Simulation summary

Calculations on a neutral native In interstitial in wurtzite InN (simulation box of 36 atoms) with PBEsol yield a calculated widest gap near the Fermi level of 0.443 eV and a calculated gap between filled and empty levels of 0.000 eV. Experiment gives undoped InN (P63mc) a band gap of 0.7 eV (approximate).

With PBEsol, we obtain for a substitutional As impurity at the S site (next to 2 Cu) in NaY<sub>2</sub>CuS<sub>4</sub> (Cmcm) (As doping level: 12.5%) a lattice constant a of 3.802 Å, a lattice constant b of 13.15 Å, a lattice constant c of 13.60 Å and a change in volume per atom of 1.657 %.

Calculations on a neutral As antisite on the Sb site (site 2 of 4) in InGaAlSb<sub>2</sub>As (Pm) (24-atom cell, chemical potentials of the pure elements) with r2SCAN yield a defect formation energy of -0.46 eV.

With PBE, we obtain for Ge substituting for P in BaCd2P2 (P-3m1) (1 in 12) a calculated widest gap near the Fermi level of 0.420 eV and a calculated gap between filled and empty levels of 0.000 eV. When undoped BaCd2P2 (P-3m1) is measured, the band gap is 1.46 eV (powder, photoluminescence).

Calculations on a substitutional Cu impurity at the Mg site (site 2 of 2) in ordered Cd<sub>0.25</sub>Mg<sub>0.75</sub>O (P-4m2) (1 in every 12 substituted) with LDA (remark: doubtful: it includes the strain energy of another functional's geometry) yield a substitution energy of 4.93 eV.

With PBE, we obtain for a substitutional Zn impurity at the Ga site in CaGaN (P4/nmm) (Zn doping level: 12.5%) a lattice constant a of 3.580 Å, a lattice constant c of 7.619 Å, a mean distance from the doped site to its nearest neighbour of 1.904 Å and a change in volume per atom of -0.246 %.

With PBEsol, we obtain for Al substituting for Mg in Cs2Mg2Br3I3 (P-6m2) (1 in 6) a net spin moment of the cell of 0.997 μB and a largest spin moment on one atom of 0.235 μB.

Calculations on gamma-TeO<sub>2</sub> (010) (10.2 Å thin film) with HSE03 yield an electron affinity of 2.72 eV.

With PBE+D3(BJ), we obtain for alpha-SnO a density of states within about 0.4 eV of the Fermi level of 0.041 states/eV per atom.

Calculations on a (001) film of VNi2 (about 8 Å thick, with Ag for the outermost Ni) with PBE yield a work function of 4.26 eV.

Calculations on ordered Si<sub>0.5</sub>Ge<sub>0.5</sub>O<sub>2</sub> (C222<sub>1</sub>) with PBEsol yield a mean electronic relative permittivity of 2.580 and a long-wavelength refractive index (mean over directions) of 1.606.

Calculations on Cu<sub>3</sub>Sn (0001) (P6<sub>3</sub>/mmc) (6.4 Å thin film) with WC (remark: doubtful: it includes the strain energy of another functional's geometry) yield a surface energy of 1.17 J/m².